DFT results

When Sr2SiS4 (P21) is calculated with r²SCAN+rVV10, the formation enthalpy is -1.84 eV atom⁻¹.

When KBa2GdTe4 (Fmm2, orthorhombic) is calculated with r²SCAN+rVV10, the calculated E_gap is 1.79 eV.

When NaBaBi (Pnma, orthorhombic) is calculated with r²SCAN+rVV10, the theoretical density is 5.66 g/cm^3, the energy above the lowest-energy combination of other phases is -75 meV per atom and the cohesive energy of the solid is 2.93 eV atom⁻¹.

When LiNbO3-type LiOsO3 is calculated with HSE06, the average volume per atom is 9.8 Å³ per atom.

We ran r²SCAN+rVV10 on Ag2TcCl6 (P-31m, trigonal) and found that its average volume per atom is 22.3 Å³ per atom.

We ran r²SCAN+rVV10 on CsMnBr3 (P63/mmc, hexagonal) and found that its maximum atomic magnetic moment μ_max is 4.46 μ_B, its magnetization is 0.00 T and its FM stabilisation energy against the most favourable competing order is -38 meV per magnetic atom. When it is measured, the ordered moment is 3.3 μB (for Mn, extrapolated to 0 K, by neutron scattering).

When Li3RhO3 (Cm) is calculated with the RPA on the volume (on PBEsol's orbitals), the RPA equilibrium volume is 8.91 Å³ per atom.

We ran HSE06 on TlCl (P63/mmc, hexagonal) and found that its calculated direct band gap is 3.03 eV. When TlCl (CsCl structure, Pm-3m) is measured, the smallest direct gap is 3.41 eV (4.2 K, X6+ to X6-).

When Na2Ca2ThO5 (C2/m, monoclinic) is calculated with r2SCAN, the low-frequency dielectric constant is 14.1.

We ran PBEsol, at 300 K with vibrations on Mg4Ni6SiP (R-3m, rhombohedral) and found that its PBEsol volume at 300 K including vibrational effects is 12.86 Å³ per atom.

We ran r2SCAN on CsLiCo4As4 (P4/mmm, tetragonal) and found that its formation enthalpy is -0.32 eV atom⁻¹.

We ran r²SCAN+U on SrAcMnFeO6 (P63/mmc, hexagonal) and found that its theoretical density is 7.16 g/cm^3 and its energy above the lowest-energy combination of other phases is 14 meV per atom.